DFT results

MoVS₂Se₂ (P3m1) / PBE+D3(BJ) / net magnetization 0.13 μ_B/atom
hexagonal Na₃Sb (P6₃/mmc), +3% [11̄00] uniaxial strain / vdW-DF-cx / cell volume per atom 30.5 Å^3/atom; vs lab value: unstrained Na3Sb (P63/mmc): volume 29.48 Å³/atom (diffraction)
Al₆Se₅S, freestanding sheet, +0.5% equibiaxial in-plane strain / PBEsol / calculated band-gap energy 1.96 eV
HfCo₃ (R3̄m) / r²SCAN / calculated band-gap energy 0.00 eV
YbMg₂SbBi (P3m1), -1.5% [0001] uniaxial strain / SevenNet-l3i5 (machine-learned potential) / minimum optical phonon frequency ω_min at the Γ point (imaginary modes negative) 52.46 1/cm
face-centered cubic Ag, +3% [110] uniaxial strain / EAM (force field) / elastic strain energy 4.010 meV/atom / uniaxial stress (tension positive) 2.300 GPa
ordered Sn₀.₅Si₀.₅O₂ (C222₁), +0.8% [100] uniaxial strain / SevenNet-l3i5 (machine-learned potential) / elastic strain energy 0.055 meV/atom / uniaxial stress (tension positive) 0.132 GPa
ScBa2TaO6 (Amm2) / PBEsol / cell volume per atom 13.8 Å^3/atom
alpha-CaF₂ / PBE / calculated band-gap energy 7.44 eV; vs lab value: band gap 12.5 eV
TiVO4 (P21/m) / MACE-MPA-0+D3(BJ) (machine-learned potential) / modulus of rigidity (Hill average) 15.04 GPa / aggregate Young's modulus Y (VRH) 41.78 GPa
ScAuSi (P6̄m2) / PBEsol (remark: doubtful: the average over energy may be far from the value at the Fermi level itself, and can even change the other way) / electronic DOS in a window of about ±0.2 eV centered on the Fermi energy 0.370 states/eV per atom
KCoSbO4 (R-3) / r²SCAN / maximum atom-resolved spin moment 2.690 μB
TaW7 (C2/m), -2.25% biaxial strain in the (001) plane, other dimensions held / GFN1-xTB (tight binding) / elastic strain energy 47.13 meV/atom / mean in-plane stress σ_∥ (positive = tensile) -22.16 GPa
Pb₆Sn₂Se₇Te (Pm) / r²SCAN (remark: doubtful: the gap is so narrow that the bands may be crossed or inverted) / calculated band-gap energy 0.14 eV
Ge₂HfZrO₆ (P4/mmm) / SevenNet-0 (machine-learned potential) (remark: without LO-TO splitting) / highest phonon wavenumber at q = 0 (without LO–TO splitting) 859 1/cm
MgLaLuO₄ (I4mm) / r²SCAN / orientationally averaged effective hole mass (harmonic average) 2.076 m_0